PBEsol run on FeF2 (P42/mnm, no. 136), on the lattice of CoF2 finished: total magnetic moment per atom = 1.33 μB/atom [experimental value: FeF2 (amorphous): saturation moment per atom 1.3 μB (film, approximate; saturated at high field, below 21 K, magnetization)]
MACE-MPA-0 (machine-learned potential) run on Cu3Sn (Pmmn, no. 59), -0.8% biaxial strain in the (001) plane finished: elastic strain energy = 0.784 meV atom⁻¹, average in-plane stress (tensile positive) = -1.098 GPa
MS2 run on K5CuSe3 (P-62m) (remark: doubtful: it includes the strain energy of another functional's geometry) finished: enthalpy of formation = -0.88 eV per atom
PBEsol run on TaNbNi2Al4 (Cm, no. 8), +2.25% biaxial strain in the (001) plane, other dimensions held finished: density of electronic states g(E) within roughly 0.2 eV on either side of the Fermi level = 0.774 states/eV per atom, elastic strain energy = 13.70 meV atom⁻¹, average in-plane stress (tensile positive) = 6.606 GPa
PET-OMAD-S (machine-learned potential) run on MgTiO3 (Pm-3m), at 8 GPa finished: volume = 10.6 A^3/atom [experimental value: MgTiO3 (R-3) at ambient pressure: volume 10.25 Å³/atom (diffraction)]
PBE run on β-CoGa finished: volume = 12.0 A^3/atom [experimental value: volume 11.92 Å³/atom (diffraction)]
optB86b-vdW run on ordered Ta0.5Nb0.5P (R-3m, no. 166), on the lattice of TaNbAs2 finished: density of electronic states g(E) within roughly 0.2 eV on either side of the Fermi level = 0.894 states/eV per atom
r²SCAN+rVV10 run on Zn4P3 (R-3m, no. 166) finished: density of electronic states g(E) within roughly 0.2 eV on either side of the Fermi level = 0.439 states/eV per atom
LDA (VWN) run on AlNbO4 (Cmmm), +3% uniaxial strain along [001] finished: calculated lowest direct band-gap energy E_dir = 1.552 eV
LDA run on SnGe3SSe3 (Pm, no. 6), +3.6% uniaxial strain along [010] finished: volume = 22.0 A^3/atom
r2SCAN run on ordered CdS0.6Se0.4 (R3m, no. 160) finished: electron band mass = 0.13 m0
PBEsol run on Ni6HgSn (R-3m, no. 166) finished: volume = 12.6 A^3/atom
LAK run on In3GaPAs3 (Pmm2, no. 25), -0.75% uniaxial strain along [100] finished: elastic strain energy = 0.468 meV atom⁻¹, uniaxial stress (tension positive) = -0.701 GPa
PBE run on CsCl-type LaHg finished: density of electronic states g(E) within roughly 0.2 eV on either side of the Fermi level = 1.472 states/eV per atom, average Fermi velocity = 3.134 10⁵ m/s
PET-OMAD-S+D3(BJ) (machine-learned potential) run on cubic perovskite SrZrO3 finished: volume = 13.8 A^3/atom [experimental value: SrZrO3 (Pnma): volume 13.79 Å³/atom (diffraction)]
revPBE run on wurtzite SiC finished: energy relative to the P3m1 phase = 2.78 meV atom⁻¹